Cd1 Se1 Te4 Zn4 (space group #8), under +3.6% shear between [0001] and [1-100] / DFT-PBEsol (remark: doubtful: it relaxed to a cell whose proportions differ from the given one's by over 8%) / computed electronic band gap 0.32 eV
B2 MgLa (space group #221) / PET-MAD-S 1.6 (machine-learned potential) / E_form -0.13 eV atom⁻¹; vs experiment: formation enthalpy -5.7 kcal/mol (298 K)
In3 U1 (space group #221) / DFT-PBEsol / bulk modulus 79 GPa
Ag1 Au1 Ba4 O6 (space group #63), pressure: 20 GPa / DFT-PBEsol / directionally averaged hole effective mass (harmonic mean) 0.545 mₑ
Zn2TiO4 (space group I4/mmm) / HSE03 / computed E_g (direct) 2.166 eV; vs experiment: Zn2TiO4 (cubic inverse spinel, Fd-3m): optical gap 3.56 eV (direct Tauc plot, phase assigned within multiphase powder, diffuse reflectance Tauc plot)
Mg6 Se1 Te5 (space group #12) / r2SCAN+SOC / V/N 25.4 A^3/atom
O3 Sn1 Zr1 (space group #38), (010) in-plane biaxial strain of +1% / DFT-r2SCAN / effective mass of electrons 0.38 mₑ
Co5 Ir1 (space group #189), under +3.6% shear between [1-100] and [0001] / DFT-HSE06 (remark: doubtful: the cell isn't fully relaxed) / magnetic moment per atom 1.81 μ_B/atom
Cd1 Cr2 O6 V1 (space group #146), +3% [11-20] uniaxial strain / DFT-r2SCAN / maximum site-projected spin moment 2.576 μB / tension-positive uniaxial stress 5.277 GPa
Al3 As4 Ga3 P2 (space group #156) / PET-MAD-S 1.6 (machine-learned potential) (remark: without LO-TO splitting) / highest optical phonon frequency at Γ 444 cm^-1
HfZrCN (space group P4mm) / DFT-PBEsol / E_form -1.49 eV atom⁻¹
ilmenite-type CaSnO3, (0001) in-plane biaxial strain of -4.5% / CHGNet 0.3.0 (machine-learned potential) / elastic strain energy 35.81 meV per atom / mean in-plane normal stress in the tension-positive convention -9.533 GPa
Ca1 Cu6 La1 Sc1 (space group #191) / PET-OMat-S (machine-learned potential) / E_form -0.13 eV atom⁻¹
Ag2 Ni2 W1 (space group #12), (001) in-plane biaxial strain of -2% / PBEsol+DMFT / maximum long-time d-shell magnetic moment in the paramagnetic phase 0.041 μB / largest instantaneous d-shell moment m_inst 1.032 μB / quasiparticle mass renormalisation 1.154
YGa (space group Cmcm), +2% uniaxial strain along [100] / DFT-HSE06 / V/N 24.3 A^3/atom; vs experiment: unstrained YGa (Cmcm): volume 23.79 Å³/atom (diffraction)
Au1 Fe4 Mo1 (space group #216), +2% (001) biaxial strain, out-of-plane dimension fixed / TM (remark: doubtful) / electronic density of states near the Fermi level (within about 0.2 eV) 0.631 states/eV per atom / spin polarization near the Fermi level 12.21 % / maximum site-projected spin moment 1.968 μB
Mo4 Re1 (space group #87) / DFT-r2SCAN / V/N 15.5 A^3/atom
Ca2Au3P (space group R-3m) / MS0 / V/N 20.1 A^3/atom
Co2 Ti1 Zn3 (space group #65), at the lattice parameters of MnCo2Zn3 / DFT-r2SCAN / electronic density of states near the Fermi level (within about 0.2 eV) 0.749 states/eV per atom
AlFeNi2C (space group P4/mmm) / PET-OMat-S (machine-learned potential) / G_VRH 92.95 GPa / VRH Young's modulus 242.7 GPa / elastic stiffness coefficient c11 388.0 GPa / elastic stiffness coefficient c12 126.0 GPa / elastic stiffness coefficient c13 106.0 GPa / elastic stiffness coefficient c33 417.5 GPa
Al6 Mo1 Nb1 (space group #123) / mBEEF / electronic density of states near the Fermi level (within about 0.2 eV) 0.432 states/eV per atom
Ag3 Ba1 Ga4 Pd1 Sr1 (space group #24), +4.5% [001] uniaxial strain / DFT-r2SCAN / computed electronic band gap 0.00 eV
Cu2HgSnS4 (space group I-42m) / DFT-HSE06 / computed E_g (direct) 0.737 eV; vs experiment: band gap 0.83 eV (powder, UV/Vis/NIR diffuse reflectance)
OsS2I12 (space group C2/m) / r2SCAN+rVV10 / magnetic moment per atom 0.13 μ_B/atom